- C40 NbSi2, (0001) surface plane, 4.4-Å-thick slab: PET-MAD-S 1.6 (machine-learned potential) surface energy σ 2.24 J/m2
- Al6 S1 Se3 Te2, Sb replacing Se (site 2 of 2) in a sheet, site fraction 1/9: PBE+D3 (remark: doubtful) valence band maximum below the vacuum level 4.97 eV
- intermetallic CoAgCu2 [Pmm2]: MACE-MPA-0 (machine-learned potential) heat of formation 0.27 eV per atom
- Ge1 Hf1 O4 [Cmmm], (100) surface plane, 9.8-Å-thick slab: DFT-LDA theoretical lowest direct band-gap energy E_dir 0.486 eV
- Ba1 O3 Se1 [P21/m], (010) surface plane, 8.5-Å-thick slab: DFT (PBE) EA 2.35 eV
- skippenite (Bi2Se2Te) [R-3m], 2D sheet, 2 monolayers: r²SCAN+D4 EA 4.71 eV
- intermetallic AgAl5 [P2/m], (001) surface plane, 6.9-Å-thick slab: EAM (force field) surface energy σ 0.98 J/m2
- YN [Fm-3m]: DFT-LDA a 4.810 Å, density 6.144 g cm⁻³, mean nearest-neighbor separation 2.405 Å, smallest interatomic separation 2.405 Å [observed: a = 4.894 Å (B1), density = 5.9 g/cm³]
- rutile HfO2 [P42/mnm]: r²SCAN+rVV10 volume per atom 12.5 Å³ per atom [observed: HfO2 (P21/c): volume = 11.53 Å³/atom (diffraction)]
- cesium gallium telluride (CsGaTe2) [C2/c]: PBE0 theoretical maximum gap around the Fermi energy 2.973 eV, theoretical highest occupied to lowest unoccupied eigenvalue gap 2.973 eV
- intermetallic Fe2PtCo [Pmmm], (110) surface plane, 4.2-Å-thick slab: DFT (PBEsol) surface energy σ 2.12 J/m2
- intermetallic PtCu2Al2 [C2/m], (001) surface plane, 4.5-Å-thick slab: DFT (PBE) surface energy σ 1.50 J/m2
- ordered Ba0.5Ca0.5Ga2P2 [P-3m1], (11-20) surface plane, 5.9-Å-thick slab: r2SCAN meta-GGA theoretical bandgap energy 0.00 eV
- ordered Mg0.5Cd0.5S0.5Se0.5 [P3m1], Al replacing Mg, site fraction 1/9: PBEsol+D3(BJ) (remark: doubtful: it includes the strain energy of another functional's geometry) substitution energy E_sub 1.96 eV
- Al3 As4 B1 [R3m], neutral vacant Al site (site 3 of 3), 32-atom host supercell, chemical potentials taken from the elemental phases: RPBE (remark: doubtful: it includes the strain energy of another functional's geometry) defect formation energy 2.62 eV
- magnesium zinc telluride (MgZn2Te3) [P3m1], neutral vacant Zn site (site 4 of 4), periodic cell with 36 atoms: r2SCAN meta-GGA (remark: doubtful: the moment doesn't fit the electron count, so bands are partly filled on this k-mesh) total spin moment per cell 1.401 μB, maximum local spin moment 0.184 μB
- HAlO2 [Pa-3], N substituting for O, 1 in 16: SevenNet-0 (machine-learned potential) substitution energy E_sub 4.89 eV
- gallium aluminum carbide (Ga2Al2C3) [R-3m], (11-20) surface plane, 8.4-Å-thick slab: DFT (PBE) valence band maximum below the vacuum level 4.77 eV
- As1 P1 Ta1 [P2/m], (001) surface plane, 20.0-Å-thick slab: DFT (PBE) surface energy σ 2.15 J/m2
- GaAl4As5 [Imm2], (100) surface, 6.0 Å film: DFT (PBEsol) mean nearest-neighbor separation 2.450 Å, slab thickness d between the centres of the outermost atoms 4.518 Å, smallest interatomic separation 2.434 Å
- ordered Mg0.5Zn0.5O [P3m1], (11-20) surface plane, 8.2-Å-thick slab: HSE06 hybrid DFT EA 3.00 eV
- C1 Hf2 N1 [R-3m], S replacing N, site fraction 1/7: DFT (PBE) DOS near EF (about ±0.4 eV) 0.244 states/eV per atom
- ordered Mo0.5W0.5S2, neutral S on the W site in a sheet, periodic cell with 36 atoms: r2SCAN meta-GGA valence band maximum below the vacuum level 5.61 eV
- CuPt-ordered In2AsSb [R3m]: r2SCAN meta-GGA DOS near EF (about ±0.4 eV) 0.050 states/eV per atom
- eta-MgZn2 [P63/mmc], Sc substituting for Mg, 1 in 12: DFT (PBE) DOS near EF (about ±0.4 eV) 0.256 states/eV per atom
- TiTaGe2Si2 [F222], (110) surface, 6.3 Å film: r2SCAN meta-GGA DOS near EF (about ±0.2 eV) 0.490 states/eV per atom
- ordered Mg0.5Zn0.5Te [Pmc21], (110) surface plane, 7.8-Å-thick slab: HSE06@PBE valence band maximum below the vacuum level 6.04 eV
- Li1 O2 Sb1 [P4mm], 2D sheet, 4 monolayers: r²SCAN+rVV10 (remark: doubtful) EA 3.27 eV
- chalcopyrite-type ZnGeP2: DFT (PBE) harmonic mean of the directional hole effective masses 0.177 m0 [observed: hole mass = 0.5 m_e (chalcopyrite)]
- Ge1 Sb2 Se2 Te2 [R3m], 2D sheet, layer number N = 1: DFT-LDA (remark: doubtful) valence band maximum below the vacuum level 5.33 eV
- vanadium cobalt silicide (VCoSi) [Pnma], (100) surface plane, 5.9-Å-thick slab: DFT (PBEsol) (remark: doubtful) DOS near EF (about ±0.2 eV) 0.772 states/eV per atom
- cobalt copper gallium arsenide (CoCuGaAs) [Pmn21], (010) surface plane, 11.5-Å-thick slab: DFT (PBE) electron work function 4.44 eV